optB88-vdW gives rock-salt lanthanum monosulfide a volume of 26 Å³ per atom. As measured, it has a volume of 24.24 Å³/atom (diffraction). LDA predicts that cristobalite-type BAsO4 (I-4) has a volume of 11 Å³ per atom. Measurements on it find a volume of 11.26 Å³/atom (diffraction). revPBE predicts that wurtzite CdSe (P63mc) (at 1 GPa) has a volume of 30 Å³ per atom. Measurements on CdSe (P63mc) at ambient pressure find a volume of 28.05 Å³/atom (diffraction). PBEsol gives CaAl2Si2 (P-3m1) a volume of 21 Å³ per atom. Measurements on it find a volume of 21.11 Å³/atom (diffraction). PBEsol predicts that TaTiC (R3m, rhombohedral) has a volume of 13 Å³ per atom. PBEsol predicts that Y2SeS (P4/mmm) has a volume of 22 Å³ per atom. PBEsol gives Au2CuIn (P-6m2) a volume of 17 Å³ per atom. PBEsol predicts that ZrSiC2 (P3m1, trigonal) has a volume of 13 Å³ per atom. PBEsol predicts that CsCl-type RhIn (Pm-3m) has a volume of 16 Å³ per atom. Experiment gives it a volume of 16.32 Å³/atom (diffraction). SevenNet-0 (machine-learned potential) predicts that B2 AuZn (Pm-3m) has a volume of 16 Å³ per atom. Experimentally, it has a volume of 16.23 Å³/atom (diffraction). PBEsol predicts that rutile GeO2 (P42/mnm) (+1.5% biaxial strain in the (001) plane) has a volume of 10 Å³ per atom. Experiment gives unstrained GeO2 (P42/mnm) a volume of 9.20 Å³/atom (diffraction). PBE predicts that sodium iodide (NaI) (Fm-3m, cubic) has a volume of 35 Å³ per atom. Measurements on it find a volume of 33.90 Å³/atom (diffraction). PET-OMat-S (machine-learned potential) gives Na3As-type lithium phosphide ((11-20) biaxial strain, ε = +0.5%) a volume of 15 Å³ per atom. As measured, unstrained Li3P (P63/mmc) has a volume of 14.63 Å³/atom (167 K, diffraction). PBEsol predicts that TiNi2Pt (Fm-3m, cubic) has a volume of 13 Å³ per atom. PBEsol gives alpha-molybdenum diboride (P6/mmm, hexagonal) a volume of 9 Å³ per atom. When it is measured, the volume is 8.36 Å³/atom (diffraction). PBE predicts that ordered Na0.25Li0.75Br (Pm-3m, cubic) has a volume of 23 Å³ per atom. Stillinger-Weber (force field) gives Cd2STe (P-4m2) (-0.75% biaxial strain in the (001) plane) a volume of 29 Å³ per atom. LDA predicts that ordered Si0.5Ge0.25Sn0.25 (P-4m2, tetragonal) ((001) biaxial strain, ε = -1%) has a volume of 23 Å³ per atom. r2SCAN predicts that YGaN2 (P-4m2) (at 7.5 GPa) has a volume of 14 Å³ per atom. PBEsol gives KO3Cl phase II a volume of 16 Å³ per atom. Experimentally, KO3Cl (P21/m) has a volume of 17.05 Å³/atom (diffraction). MACE-MPA-0 (machine-learned potential) predicts that rock-salt scandium arsenide (at 8 gigapascals) has a volume of 19 Å³ per atom. In the lab, ScAs (Fm-3m) at ambient pressure shows a volume of 20.39 Å³/atom (diffraction). PBEsol gives β-lithium antimonide (-0.75% [111] uniaxial strain) a volume of 17 Å³ per atom. Measurements on unstrained Li3Sb (Fm-3m) find a volume of 17.64 Å³/atom (diffraction). PET-OMat-S (machine-learned potential) gives rock-salt lanthanum antimonide ((001) biaxial strain, ε = -2%) a volume of 34 Å³ per atom. Measurements on unstrained LaSb (Fm-3m) find a volume of 34.35 Å³/atom (diffraction). PBEsol gives ordered ZnS0.5Te0.5 (P-4m2, tetragonal) ((001) biaxial strain, ε = -1.5%) a volume of 23 Å³ per atom.